DFT results

Carbon-site nitrogen (site 5 of 6) in Nb₃ZrSi₂C₆ (space group P3m1, No. 156) (16.7% N substitution) was studied in DFT (r2SCAN), where its density of states within about 0.4 eV of the Fermi energy equals 0.388 states/eV per atom.
Within DFT-PBEsol, NiPdCo (space group P3m1, No. 156) is found to have a cell volume per atom of 12.0 A^3/atom.
Within DFT-PBEsol, MoHfN₂ (112̄0) (space group P6̄m2, No. 187) (t_film = 7.4 Å) is found to have a density of states within about 0.2 eV of the Fermi energy of 0.669 states/eV per atom.
P substituting for S (site 1 of 4) in NbWS2Se2 (space group Pm) (25% P) was studied in r²SCAN+rVV10 (remark: doubtful: the cells may differ in a second way, such as a distortion that only some of them made, so their differences needn't come from the stated change), where its density of states within about 0.4 eV of the Fermi energy equals 0.452 states/eV per atom.
IrNi₃Si₄ (space group Pm, No. 6) was studied in DFT (r2SCAN), where its density of states within about 0.4 eV of the Fermi energy equals 0.262 states/eV per atom.
Within DFT-PBE, BaSrMn2O6 (space group P63/mmc) (remark: not the ground state) is found to have a ΔE_f of -2.26 eV atom⁻¹.
Ag6AsPO8 (space group P23) was studied in PW91 (remark: doubtful: it includes the strain energy of another functional's geometry), where its ΔH_mix relative to Ag₃PO₄ (P4̄3n) and Ag₃AsO₄ (P4̄3n) equals 1.899 meV per atom.
In experiments on Zr0.5Ti0.5O2 (alloy, Pbcn), the band gap is 3.65 eV (diffuse reflectance at room temperature). Within DFT-PBEsol, ordered Zr₀.₅Ti₀.₅O₂ (space group I4̄m2, No. 119) is found to have a calculated lowest direct bandgap of 2.517 eV.
Within DFT-PBE, nitrogen-site oxygen (next to 1 Al and 5 Sc) in ordered Sc₀.₇₅Al₀.₂₅N (space group I4/mmm, No. 139) (on 1 of 16 sublattice sites) (remark: doubtful) is found to have a substitutional energy of -2.87 eV.
As measured, HfO2 (phase not stated) has a density of 10.108 g/cm³ (X-ray diffraction). t-hafnium(IV) oxide was studied in DFT-PBEsol, where its a equals 3.565 Å, its unit cell dimension c equals 5.144 Å, its ρ_calc equals 10.69 g cm⁻³, its average nearest-neighbour interatomic distance equals 2.067 Å and its min. internuclear distance equals 2.067 Å.
ordered AlAs₀.₅Sb₀.₅ (112̄0) (space group R3m, No. 160) (t_film = 8.5 Å) was studied in LAK (remark: doubtful: it includes the strain energy of another functional's geometry), where its surface energy σ equals 0.68 J/m².
Within DFT-PBE, ordered Ge₀.₅Si₀.₅O₂ (space group I4̄, No. 82) ((001) biaxial strain, ε_∥ = +2.25%) is found to have an a of 5.161 Å and a unit cell dimension c of 7.396 Å.
When CdSe0.8Te0.2 (alloy, P63mc) is measured, the band gap is 1.56 eV (film, optical absorption). Cadmium-site bismuth (next to 4 Se) in ordered CdSe₀.₈Te₀.₂ (space group Cm, No. 8) (on 1 of 15 sublattice sites) was studied in DFT (r2SCAN), where its calculated largest eigenvalue gap in the neighborhood of the Fermi level equals 1.174 eV and its calculated energy gap between occupied and unoccupied states equals 0.000 eV.
Within DFT-PBEsol, a neutral phosphorus-on-indium antisite defect in AlInPSb (space group Pmm2, No. 25) (32-atom simulation cell) is found to have a mean outward relaxation of the nearest neighbours around the defect of -0.110 Å and a maximum host-atom displacement of 0.188 Å.
ordered ZnS₀.₆Se₀.₄ (112̄0) (space group R3m, No. 160) (t_film = 7.9 Å) was studied in RPBE, where its E_vac − E_VBM equals 6.02 eV.
Within DFT (LDA), Rh3Te4 (space group C2/m) is found to have a density of states within about 0.4 eV of the Fermi energy of 0.577 states/eV per atom.